Simulation summary

We ran r²SCAN shifted to the HSE06 gap on CaCuMg₁₄O₁₆ (P4/mmm) and found that its refractive index perpendicular to the c axis at 589 nm is 1.70 and its real part of the refractive index for E ∥ c at 589 nm is 2.08.
We ran HSE on ZnFeGeO4 (P4122) and found that its calculated minimum direct energy gap is 1.90 eV.
We ran r²SCAN+rVV10 on Ag₅Cl₇ (P1̄) and found that its Ag 4d projected DOS at the Fermi level (states/eV per Ag atom) is 0.31 and its Cl 3p projected DOS at the Fermi level (states/eV per Cl atom) is 0.30.
We ran r²SCAN on SrAg₂Se₂ (R3̄m) and found that its Bader partial charge averaged over Ag sites is 0.28 e, its Bader partial charge averaged over Sr sites is 1.49 e and its Bader partial charge averaged over Se sites is -1.03 e.
We ran r²SCAN on CuMnTeS (R3m) and found that its ΔE_f is -0.53 eV atom⁻¹.
We ran r²SCAN+rVV10 on Rb₂RuBr₆ (Fm3̄m) and found that its volume per atom is 30.6 Å^3/atom.
We ran r²SCAN+U on Mn₃SbO₈ (P6₃mc) and found that its calculated density is 5.14 g/cc.
We ran r²SCAN on Li5Au6Sn (Immm) and found that its ρλ product along the least favorable axis is 20.8 ×10⁻¹⁶ Ω m².
We ran r²SCAN on C2AS (P2₁) and found that its stiffness matrix element C11 is 176 GPa, its stiffness matrix element C12 is 57.2 GPa, its stiffness matrix element C13 is 57.0 GPa, its stiffness matrix element C22 is 208 GPa, its stiffness matrix element C23 is 84.9 GPa and its stiffness matrix element C33 is 204 GPa.
When LaSb (P4/mmm) is calculated with r²SCAN+rVV10, the volume per atom is 30.0 Å^3/atom. Measurements on LaSb (Fm-3m) find a volume of 33.93 Å³/atom (diffraction).
We ran r²SCAN on Y₂Ni₄Ga₃ (Cmce) and found that its per-atom electron population of the occupied Ga(4p) states is 2.5 and its centre of gravity of the occupied Ga 4p states with respect to the Fermi energy is -3.21 eV.
When Sb-121 Moessbauer spectrometry of Fe₂SbAs₃ (Pm) is calculated with r²SCAN, the Sb isomer shift relative to InSb is -0.55 mm/s, the Sb quadrupole coupling constant is 12.23 mm/s, the antimony electric field gradient (V_zz) is -27.9 ×10²¹ V/m² and the Sb-site field-gradient asymmetry parameter is 0.25.
When V₃O₅F (P2₁) is calculated with HSE, the max. abs. magnetic moment per V atom (within atomic spheres) is 1.50 Bohr magnetons.
When Pd₅SnBi (P4/mmm) is calculated with r²SCAN, the nearest-neighbour Pd–Bi distance is 2.78 Å, the Pd–Pd nearest-neighbor distance is 2.82 Å and the nearest-neighbour Pd–Sn distance is 2.82 Å.
We ran r²SCAN on Hf₄RhAu (P4/mmm) and found that its absorption cross section per unit volume of a small sphere in water from 400 to 700 nm is 13 μm²/μm³ and its absorption cross section per unit volume of a small sphere in water from 700 to 1350 nm is 5.5 μm²/μm³.
We ran r²SCAN+rVV10 on TiS₅ (Cmcm) and found that its CIELAB lightness L* is 70, its a* is -5, its b* coordinate in CIELAB colour space is 1 and its CIE 1976 a,b chroma is 5.
When Ti₂PbC (P6₃/mmc) is calculated with r²SCAN, the CIELAB lightness L* is 75, the a* is 2, the b* coordinate in CIELAB colour space is 2 and the CIE 1976 a,b chroma is 3.
We ran r²SCAN+rVV10 shifted to the HSE06 gap on Sr₃In₂P₄ (C2/c) and found that its calculated absorption onset relative to the band gap is 0.37 eV, its energy at which direct absorption first reaches 10 per micrometre is 2.66 eV, its α_dir(589 nm) is 0.87 per μm and its ideal solar cell efficiency for a 0.5 μm thick absorber with direct absorption only is 20.4 %.
When ZnMn2O4 (I41/a) is calculated with r²SCAN+U, the modulus of rigidity is 58.5 GPa, the tensile modulus is 158 GPa, the Poisson's ratio is 0.35, the calculated density is 5.30 g/cc, the bulk modulus B is 173 GPa and the universal anisotropic index is 1.0. When ZnMn2O4 (I41/amd) is measured, the bulk modulus is 197 GPa (powder, high-pressure X-ray diffraction). When ZnMn2O4 (hetaerolite, I41/amd) is measured, the density is 5.18 g/cm³.
When NaTlNiF₆ (P3̄1c) is calculated with r²SCAN+U, the electron eff. mass (ab plane) is 0.75 m_e and the electron effective mass along c is 0.90 m_e.
We ran HSE on Na₃TcBr₈ (C222) and found that its calculated band gap in one spin channel is 2.46 eV.
We ran r²SCAN on MgAu₂Zn₃ (Immm) and found that its interband ε_2 at 0.5 eV is 107, its interband ε_2 at 0.75 eV is 57, its interband ε_2 at 1 eV is 40, its interband ε_2 at 1.25 eV is 27, its interband ε_2 at 1.5 eV is 20 and its interband ε_2 at 2 eV is 21.
When Ta2Nb3Mo2 (C2/m) is calculated with r²SCAN, the Bader partial charge averaged over Ta sites is 0.16 e, the Bader partial charge averaged over Nb sites is 0.28 e and the Bader partial charge averaged over Mo sites is -0.58 e.
When C₇H₆CuIN₄ (C2) is calculated with r²SCAN+rVV10 shifted to the HSE06 gap, the energy at which direct absorption first reaches 1 per micrometre is 2.97 eV, the calculated absorption onset relative to the band gap is 0.11 eV, the energy at which direct absorption first reaches 10 per micrometre is 3.04 eV, the α_dir(589 nm) is 0.00 per μm and the ideal solar cell efficiency for a 0.5 μm thick absorber with direct absorption only is 4.7 %.